DFT results

Crystal  Space group  System  experiment  Method  Remark  Result
Ca2H2Te  P-3m1, trigonal  -  -  r²SCAN  -  magnetic moment 0.0 Bohr magnetons per atom
Gd2PdRu  P4/mmm, tetragonal  -  -  r²SCAN  the magnetic order is undecided  magnetic moment 1.7 Bohr magnetons per atom
rhombohedral AlO3Sm  -  -  AlO3Sm (Pnma): volume 10.46 Å³/atom (diffraction)  r²SCAN  -  volume per atom 10 A^3/atom
IrMgSn  F-43m, cubic  (111) surface  -  learned potential, on a structure that it relaxed and DFT didn't  -  hydrogen adatom adsorption energy Ead predicted by an ML potential on its own relaxed structure -0.58 eV; adsorption energy E_ads of OH (structure optimized and energy computed with a machine-learning interatomic potential) -0.58 eV; ΔE_ads(H) − ΔE_ads(OH) (MLIP energies, MLIP-relaxed geometry) 0.00 eV
AlBeNi3Si  Cmcm, orthorhombic  -  -  r²SCAN  -  formation enthalpy -0.5 eV/atom
ZnTe, doped with 10^17.62 cm⁻³ P, grown at 1000 °C with anion share 0  -  -  -  VASP (PBEsol)  -  log₁₀ of the valence-band hole concentration in cm⁻³ 18.18; acceptor binding energy 0.0447 eV; log10 of the solubility limit in cm⁻³ 20.41; supersaturation Δμ -1.22 eV
LuO4SrTl  Pnma, orthorhombic  -  -  HSE  -  calculated VBM–CBM gap 3.0 eV
Au3In/Au(111) surface at 100 Pa and 300 °C  -  -  -  RPBE  counted from water less hydrogen  ΔE_O 2.03 eV
AlGa3As3P region 1.25 µm thick with a doping level of 1 × 10¹⁵ cm⁻³  -  -  -  GGA-PBEsol  -  formation energy with respect to the binary compounds 18.3 meV per atom
Si: silicon with 1 As and 1 Sb added, and 3 Si removed, in charge state −1, structure 7a8b4c  -  -  -  Ours   (PBEsol)  -  net change in energy since the start -0.48 eV
Rb3Cd2Br2F5  I4/mmm  -  -  r²SCAN  -  volume per atom 22 A^3/atom
GePtRh  Pnma, orthorhombic  (111) surface  -  r²SCAN  -  γ_surf 1.6 J/m2
HNTh  R-3m, rhombohedral  -  -  r²SCAN+rVV10  -  volume per atom 15 A^3/atom
Ga4HoNi  Cmcm, orthorhombic  -  -  r²SCAN  -  formation enthalpy -0.6 eV/atom
ClGdO  P-6m2, hexagonal  -  -  r²SCAN  -  magnetic moment 0.0 Bohr magnetons per atom
TiN on 1.8 nm HfO2 and 0.4 nm SiO2, oxygen plane with 3 N  -  -  -  GGA-PBEsol  -  interfacial separation energy 7.44 J/m2
LiYCu2P2  P-3m1  -  -  r²SCAN  -  mass density 5.27 g/cm^3; E_compound − E_competing phases -29 meV per atom; cohesive energy (E_coh) 4.28 eV/atom; total density of states (TDOS) at EF 0.05 per eV per atom
Ni2PbTb5  I4/mcm, tetragonal  -  -  r²SCAN  -  volume per atom 25 A^3/atom
Ti3As2S6  R-3m  -  -  r²SCAN+rVV10  -  magnetic moment 0.0 Bohr magnetons per atom
Ta3W4YZr2  P4/mmm, tetragonal  -  -  r²SCAN  -  volume per atom 20 A^3/atom
silicon containing 10^20.3 gallium atoms per cm³, grown in a 10^−2 bar hydrogen atmosphere at 900 °C and then heat-treated at 675 °C  -  -  -  Ours   (r²SCAN)  in holes, at the solubility limit  log10 of the doping limit per cubic centimeter 20.09
PPdSm  P6_3/mmc, hexagonal  (10-12) surface  -  r²SCAN  -  γ_surf 1.1 J/m2
TiNb4GaSn2  I4/mcm  interstitial He  -  r²SCAN  -  binding energy of a single interstitial He atom -2.91 eV; relaxation volume of one He interstitial 5.4 Å^3; He-induced change in net cell magnetic moment (one atom added) 0.00 Bohr magnetons
CoLaO3  P2_1/m, monoclinic  element: O, temperature: 1200, vacancies: 2  -  PET-MAD, by classical dynamics  -  log₁₀ of the MD-simulated 1200 K O ionic conductivity σ (O vacancy fraction 2%, universal MLIP, may be an upper limit) -0.32 S/cm; activation energy for O diffusion with 2% O vacancies from MD with a universal potential 0.24 eV
ClCs2I  I4/mmm, tetragonal  -  -  HSE  -  calculated Eg^dir 5.63 eV
GaAlS3  R-3m  -  -  HSE06+D3  -  formation enthalpy -1.0 eV/atom
La2MgPd2  P4/mbm, tetragonal  -  -  r²SCAN  -  volume per atom 25 A^3/atom
NiBe2  I4/mmm  -  -  GGA-PBEsol  -  mass density 5.05 g/cm^3; total density of states (TDOS) at EF 0.43 per eV per atom
Dy2S3  Pnma  (101) surface  -  r²SCAN  -  γ_surf 0.8 J/m2
CsCl-type FeSi  -  -  FeSi (FeSi type, P213): density 6.171 g/cm³ (X-ray)  r²SCAN  -  mass density 6.87 g/cm^3; E_compound − E_competing phases 6 meV per atom; cohesive energy (E_coh) 4.94 eV/atom; total density of states (TDOS) at EF 0.13 per eV per atom
Si, doped with 10^20.16 cm⁻³ Ga and 10^20.1 cm⁻³ Sn, grown at 1200 °C  -  -  -  HSE (25% exact exchange in Si, 33% in Ge) defect energies in mass action  -  log₁₀ of the valence-band hole concentration in cm⁻³ 20.16; supersaturation Δμ 0.0582 eV
palmierite-type O8P2Sr3  -  -  -  PBEsol, at the ground state's structure  -  estimated energy separation from the Ce³⁺ 5d state to the conduction band minimum 1.48 eV